With DFT-PBEsol, we obtain for ordered PtGe₀.₅Si₀.₅ (space group No. 225) a lowest q = 0 optical phonon frequency ν_opt (minus sign if imaginary) of 79.62 1/cm. With r²SCAN+SOC, we obtain for BaLaIn2 (space group P4/mmm) an average DOS within approximately ±0.2 eV of the Fermi level of 0.595 states/eV per atom and a ⟨vF⟩ of 4.760 10⁵ m/s. With DFT-PBEsol, we obtain for ReAlSn (space group No. 107) a B0 of 179 GPa. Calculations on InGa₂AsSb₂ (space group No. 156) (-1.5% (10-10) biaxial strain) with DFT-PBEsol (remark: without LO-TO splitting) yield a top zone-centre optical mode of 223 1/cm. Calculations on La₃AuN₃ (space group No. 123) with PET-OMat-S (machine-learned potential) yield a mean atomic volume of 18.6 Å3/atom. Calculations on B₃P₂N (space group No. 156) with PET-OMat-S (machine-learned potential) yield a Voigt–Reuss–Hill shear modulus of 125.7 GPa, a modulus of elasticity (Hill average) of 308.2 GPa, an elastic stiffness constant C11 of 321.1 GPa, an elastic stiffness constant C12 of 141.5 GPa, an elastic stiffness constant C13 of 68.22 GPa and an elastic stiffness constant C33 of 498.6 GPa. With PET-MAD-S 1.6 (machine-learned potential), we obtain for Al₃As₂Sb (space group No. 156) (+2% (0001) biaxial strain) a mean atomic volume of 25.8 Å3/atom. Calculations on Al₅N₄P (space group No. 119) with hybrid DFT (HSE06) yield a lowest q = 0 optical phonon frequency ν_opt (minus sign if imaginary) of 139.5 1/cm. With PET-MAD-S 1.6 (machine-learned potential), we obtain for InAl3As3P (space group Pm) (remark: without LO-TO splitting) a top zone-centre optical mode of 389 1/cm. Calculations on GaS (space group No. 166) with LC-ωPBE yield a calculated min. direct gap of 7.439 eV. Experimentally, GaS (3-layer polytype, R-3m) has a band gap of 2.55 eV (film, room-temperature photoluminescence). With HSE12s+SOC, we obtain for TaAlSi (space group Fdd2) a calculated band gap of 0.00 eV. With DFT (r2SCAN), we obtain for ordered Sr₀.₅Ca₀.₅Al (space group No. 38) an average DOS within approximately ±0.2 eV of the Fermi level of 0.475 states/eV per atom, a ⟨vF⟩ of 5.408 10⁵ m/s, a direction-averaged ωp of 3.960 eV and a directionally averaged resistivity–mean free path product of 20.82 10⁻¹⁶ Ω m². With DFT (r2SCAN), we obtain for bcc Ba a mean atomic volume of 65.1 Å3/atom. When it is measured, the volume is 63.44 Å³/atom (300 K, diffraction). Calculations on AlSb (-3.6% (001) biaxial strain) with DFT (r2SCAN) yield a lowest q = 0 optical phonon frequency ν_opt (minus sign if imaginary) of 325.7 1/cm, a κl,avg (300 K) of 53.54 W m-1 K-1, a phonon thermal conductivity perpendicular to the c-axis at 300 K of 51.20 W m-1 K-1 and an average lattice thermal conductivity of the isotopically pure crystal at 300 K of 55.08 W m-1 K-1. In experiments on AlSb (F-43m), the thermal conductivity is 60 W/(m K) (298 K, undoped). In experiments on unstrained AlSb (zincblende, F-43m), the thermal conductivity is 0.56 W/(cm K), or 56 W/(m K) (polycrystal, 300 K, large grain). With DFT (r2SCAN), we obtain for Sr3Al2As4 (space group C2/c) (+1.5% biaxial strain in the (100) plane, other dimensions held) a lowest q = 0 optical phonon frequency ν_opt (minus sign if imaginary) of 53.41 1/cm, an average ε∞ of 7.964 and an isotropically averaged refractive index n(λ → ∞) of 2.822. Calculations on ordered Mg₀.₅Hg₀.₅Te (space group No. 115) (ε_biax = +1% in the (001) plane, all other strains zero) with BLYP yield a lowest q = 0 optical phonon frequency ν_opt (minus sign if imaginary) of 35.76 1/cm.